First-principles data

Q: What does vdW-DF-cx give for Nb₂V₂PdIn (Cmmm, #65) (1 + 1 superlattice)?
A: The density of states within about 0.4 eV of the Fermi energy is 0.889 states/eV per atom.

Q: What does SOGGA give for Co₂CuSn (Amm2, #38)?
A: The net magnetization is 0.29 Bohr magnetons per atom.

Q: What does PBEsol+DMFT give for an ultrathin sheet of Ni₃GaTe₂?
A: The maximum PM-phase persistent d-shell moment is 0.080 Bohr magnetons, the largest instantaneous d-electron local moment is 0.997 Bohr magnetons and the effective mass enhancement is 1.319.

Task: estimate the r2SCAN result for Mg₂PdAl (P6₃/mmc, #194).
Answer: cell volume per atom 18.0 A^3/atom

Experimentally, CoSi2 (Fm-3m) has a volume of 12.87 Å³/atom (diffraction).
Q: What does PBEsol give for cobalt disilicide (I4/mcm, #140)?
A: The cell volume per atom is 11.8 A^3/atom.

Q: What does r²SCAN-L give for Hf3Zr3PtPd (R-3) (2 + 2 superlattice)?
A: The density of states within about 0.4 eV of the Fermi energy is 1.046 states/eV per atom.

Task: estimate the PBEsol result for Ba₂Ca₄SeTe₅ (C2/m, #12).
Answer: calculated electronic band gap 1.29 eV

Q: What does r²SCAN+rVV10 give for an ultrathin sheet of ordered Sn₀.₅Ge₀.₅Te (remark: doubtful)?
A: The ionization potential is 4.91 eV.

Q: What does HSE06 give for DyCo₂BC (I4mm, #107)?
A: The calculated electronic band gap is 0.00 eV.

Task: estimate the r2SCAN result for Cd₂C₃ (C2/m, #12).
Answer: average bond length from Cd to its 6 closest atoms 2.522 Å

Task: estimate the PET-OMAD-S (machine-learned potential) result for TiNbPd4Al2 (P-3m1) (2 + 2 superlattice).
Answer: cell volume per atom 15.7 A^3/atom

Q: What does r2SCAN give for BaAg2Al (Cmcm)?
A: The enthalpy of formation is -0.21 eV/atom.

Task: estimate the PBEsol result for MgMnSe2 (P4/nmm) (4 + 4 superlattice) (remark: not the ground state).
Answer: cell volume per atom 19.3 A^3/atom

Task: estimate the rev-vdW-DF2 result for NiPdB (P4/mbm, #127) (1 + 1 superlattice) (remark: doubtful: it includes the strain energy of another functional's geometry).
Answer: enthalpy of formation -0.14 eV/atom

Task: estimate the r2SCAN result for Nb₃Ti₂Mo₂ (R-3m, #166).
Answer: enthalpy of formation -0.06 eV/atom

Task: estimate the PET-OMAD-S (machine-learned potential) result for Sc3BiSbTe (P2/m) (1 + 1 superlattice).
Answer: incompressibility 71 GPa

Q: What does LDA give for CoCuAuNi₂ (P4mm, #99) (1 + 1 superlattice)?
A: The density of states within about 0.4 eV of the Fermi energy is 1.154 states/eV per atom, the DOS spin polarization near EF is -47.05 % and the highest spin moment of any atom is 1.645 Bohr magnetons.

Q: What does PBEsol give for HfTiO (P2/c, #13) (2 + 2 superlattice)?
A: The calculated electronic band gap is 0.00 eV.

Task: estimate the r²SCAN+SOC result for Sr₂LiAgIn₄Sn₂ (Aem2, #39) (2 + 2 superlattice).
Answer: cell volume per atom 26.8 A^3/atom

Task: estimate the PBEsol result for ordered W₀.₅Mo₀.₅Rh (P4/mmm, #123).
Answer: density of states within about 0.4 eV of the Fermi energy 0.589 states/eV per atom

Q: What does HISS+SOC give for NiPtO₄ (P-3m1, #164) (2 + 2 superlattice)?
A: The electron band mass is 1.28 m₀.

Q: What does HSE06 give for chalcopyrite MgSiSb₂?
A: The enthalpy of formation is -0.12 eV/atom.

Q: What does PET-OMat-S (machine-learned potential) give for ordered CaCuAs₀.₅Sb₀.₅ (Pmma, #51)?
A: The enthalpy of formation is -0.71 eV/atom.

Task: estimate the HSE06 result for B31 nickel monosilicide.
Answer: density of states within about 0.4 eV of the Fermi energy 0.184 states/eV per atom